Computed values

Calculations on Sn3S5Se (Cm, #8) with r2SCAN+D3(BJ) (remark: doubtful) yield an effective mass of electrons of 0.42 m0.
Calculations on HfTaNi4Si4 (Cmmm, #65) (at 10 gigapascals) with r2SCAN+rVV10 yield a cell volume per atom of 12.3 Å^3/atom.
Calculations on ordered Mg0.75Hg0.25O (C2/m, #12) with mBJ yield an effective mass of electrons of 0.39 m0.
Calculations on Sr2PtPd3 (R-3m) (+1.6% biaxial strain in the (10-10) plane, other dimensions held) with r2SCAN yield an electronic DOS in a window of about ±0.2 eV centered on the Fermi energy of 0.454 states/eV per atom, a total energy per atom referenced to zero strain of 7.059 meV atom⁻¹ and an average in-plane normal stress (+ tensile, − compressive) of 3.342 GPa.
With GW (G0W0 from PBEsol), we obtain for CsCdTlF4 (I4mm, #107) a calculated electronic band gap of 6.22 eV.
Calculations on LiScI4 (P2/m, #10) with r2SCAN (remark: doubtful) yield an effective mass of electrons of 1.05 m0.
With MACE-MPA-0 (machine-learned potential), we obtain for Pb5Sn2S5Se2 (R3m, #160) (remark: without LO-TO splitting) an ω_max(Γ) of 252 cm⁻¹.
Calculations on HfTiZr2S2Se6 (P1, #1) with PET-OMat-S+D3(BJ) (machine-learned potential) yield a bulk modulus K of 40 GPa.
With LDA, we obtain for B2 IrAl an electronic DOS in a window of about ±0.2 eV centered on the Fermi energy of 0.256 states/eV per atom and an average v_F of 3.806 10⁵ m/s.
Calculations on aluminum nitride (Fm-3m, #225) with LAK yield a calculated min. direct gap of 6.961 eV. When AlN (F-43m) is measured, the smallest direct gap is 5.93 eV (film, spectroscopic ellipsometry).
Calculations on CsCl-type ruthenium aluminide (uniaxial [111] strain of -3%) with PBEsol yield a minimum optical phonon frequency ω_min at the Γ point (imaginary modes negative) of 312.7 cm⁻¹, a basal-plane resistivity due to electron-phonon scattering at 300 K of 6.591 μΩ-cm, a c-axis ρ_e-ph at 300 K of 6.226 μΩ-cm, an e-ph coupling constant of 0.359 and a conduction-electron mean free path at 300 K of 9.111 nm. Measurements on unstrained RuAl (Pm-3m) find a resistivity of 14.3 μΩ cm (polycrystal, 300 K, van der Pauw).
Calculations on Hf2NiSn3 (R-3m) with PET-OMat-S (machine-learned potential) (remark: without LO-TO splitting) yield an ω_max(Γ) of 251 cm⁻¹.
Calculations on YAl3O6 (R-3) with r2SCAN+D3(BJ)-ATM yield an enthalpy of formation of -3.28 eV atom⁻¹.
Calculations on In2GaAlP4 (P3m1, #156) with DD-r2SCANH yield a calculated electronic band gap of 1.72 eV. In experiments on Al0.25Ga0.25In0.5P (alloy, F-43m), the band gap is 2.25 eV (disordered alloy, at direct-indirect crossover composition).
Calculations on TiGaB (P-6m2, #187) (-0.5% biaxial strain parallel to (0001)) with LDA (remark: without LO-TO splitting) yield an ω_max(Γ) of 669 cm⁻¹.
Calculations on LiZrSe2 (P-3m1, #164) with LDA yield an electronic DOS in a window of about ±0.2 eV centered on the Fermi energy of 0.380 states/eV per atom and an average v_F of 5.497 10⁵ m/s.
With GLLB-SC, we obtain for Sr2AlNbO6 (Fm-3m) a calculated min. direct gap of 5.456 eV.
Calculations on Cs2Na2PoTe (Imma, #74) with PBEsol yield a mean electronic dielectric constant ε_∞ of 4.734 and a long-wavelength refractive index n_∞ averaged over polarisation directions of 2.176.
With optB86b-vdW, we obtain for Ti2CSi MAX phase ((0001) plane strained biaxially by +1.5%, remaining dimensions unchanged) an electronic DOS in a window of about ±0.2 eV centered on the Fermi energy of 0.407 states/eV per atom, a total energy per atom referenced to zero strain of 6.639 meV atom⁻¹ and an average in-plane normal stress (+ tensile, − compressive) of 5.465 GPa.
With r2SCAN, we obtain for CsK2Rb2F5 (C2/m, #12) a theoretical density of 3.625 g/cc, an avg. NN distance r_NN of 2.719 Å, an a-axis lattice constant of 13.18 Å, a b of 3.935 Å, a c of 9.678 Å and a β angle of the conventional unit cell of 119.4 °.
Calculations on Ba2LaTaSe6 (R-3, #148) with r2SCAN (remark: without LO-TO splitting) yield an ω_max(Γ) of 250 cm⁻¹.
Calculations on WFe2ScN (P4/mmm, #123) with r2SCAN yield a net magnetization of 0.00 Bohr magnetons per atom.
Calculations on NaGaH4 (Cmcm) with PBEsol yield a cell volume per atom of 12.8 Å^3/atom. In the lab, NaGaH4 (Cmcm) shows a volume of 13.32 Å³/atom (diffraction).
Calculations on antiperovskite Li3SeF with PBEsol yield a minimum optical phonon frequency ω_min at the Γ point (imaginary modes negative) of 167.7 cm⁻¹.